First-principles data

crystal  space group  system  functional  remark  result  experimental value
scandium dioxide  No. 12  +2.4% biaxial strain parallel to (001)  BLYP  -  me* 1.64 mₑ  -
CH4N2O  No. 14  -  HSE06+D3  doubtful: two programs disagree under rVV10  cell length a 3.646 angstrom  -
SrCoPdO6  No. 162  +1% [0001] uniaxial strain  r2SCAN  -  mean atomic volume 13 Å³/atom  -
ordered Mg0.5Zn0.5Pt3  No. 225  -2.4% biaxial strain parallel to (111)  rVV10  -  mean density of states in a window of roughly ±0.2 eV centred on EF 0.924 states/eV per atom; elastic strain energy 21.28 meV per atom; mean in-plane normal stress in the tension-positive convention -9.632 GPa  -
Si2CGe  Cm  -  PBEsol+D3(BJ)  -  mean density of states in a window of roughly ±0.4 eV centred on EF 0.128 states/eV per atom  -
V3NiN  No. 221  -  HSE06  -  ν (Hill average) 0.389; longitudinal sound velocity vl (polycrystalline) 7.173 km/s; polycrystalline transverse sound velocity 3.056 km/s; elastic Debye temperature θD 460.0 K  -
fluorite-type platinum dialuminide  -  -1% [111] uniaxial strain  BEEF-vdW  -  mean density of states in a window of roughly ±0.2 eV centred on EF 0.398 states/eV per atom; mean carrier speed at the Fermi energy 9.940 10⁵ m/s; elastic strain energy 0.781 meV per atom; uniaxial stress (tension positive) -1.302 GPa  -
CdI2-type ytterbium(II) iodide  -  -  TM  -  me* 0.60 mₑ  -
PbTa7O9  No. 123  -  MACE-MPA-0 (machine-learned potential)  -  arithmetic mean of the Voigt and Reuss shear moduli 74.65 GPa; isotropic Young's modulus in the Voigt–Reuss–Hill (VRH) scheme 199.2 GPa; c11 358.4 GPa; c12 148.4 GPa; c13 140.6 GPa; c33 256.9 GPa  -
SrCaNi2Al6  No. 38  -  r2SCAN  -  formation enthalpy -0.4 eV/atom  -
Ag2Cu5  I4/mmm  -  r2SCAN  -  formation enthalpy 0.1 eV/atom  -
In2CF2  R-3m  -  HSE06+D3(BJ)  -  calculated Eg 0.0 eV  -
CaFeAgSi2  No. 119  -  r2SCAN  not the ground state; doubtful  mean atomic volume 18 Å³/atom  -
Ge3Si2C  No. 156  -  SevenNet-0 (machine-learned potential)  doubtful: it relaxed to a cell whose proportions differ from the given one's by over 8%  minimum optical phonon frequency ω_min at the Γ point (imaginary modes negative) 55.48 cm⁻¹  -
ordered Cd0.8Hg0.2O  No. 87  -  r2SCAN  -  formation enthalpy -1.1 eV/atom  -
Sc5AsTe4  Immm  -  LDA  -  mean atomic volume 23 Å³/atom  -
MnFeCoNi  I-4m2  at 3 GPa  PBEsol+DMFT  -  calculated Eg 0.0 eV  -
Cu2Al2SeTe3  No. 5  -  PBEsol  -  formation enthalpy -0.4 eV/atom  -
CsRbBr2Cl4  No. 166  -  PET-MAD-S 1.6 (machine-learned potential)  -  formation enthalpy -1.3 eV/atom  -
Ir2Co7Ni  P3m1  at 5 GPa  r2SCAN  -  mean density of states in a window of roughly ±0.2 eV centred on EF 0.773 states/eV per atom; DOS spin polarization near EF -39.22 %; maximum local spin moment 1.990 μB  -
Hg2MgZnSe4  No. 39  -  PBEsol  doubtful: the gap is so narrow that the bands may be inverted  me* 0.03 mₑ  -
SnWO5  No. 5  +3% uniaxial deformation along [010], cell otherwise fixed  LDA  doubtful  me* 1.38 mₑ  -
YOs2GeP  No. 107  -  PBEsol  -  mean density of states in a window of roughly ±0.2 eV centred on EF 0.382 states/eV per atom  -
HfSiO4  F-43m  -  PBEsol  without LO-TO splitting  highest optical phonon frequency at Γ 1062 cm⁻¹  HfSiO4 (I41/amd): highest zone-centre phonon = 1022 cm⁻¹ (powder, Raman spectroscopy)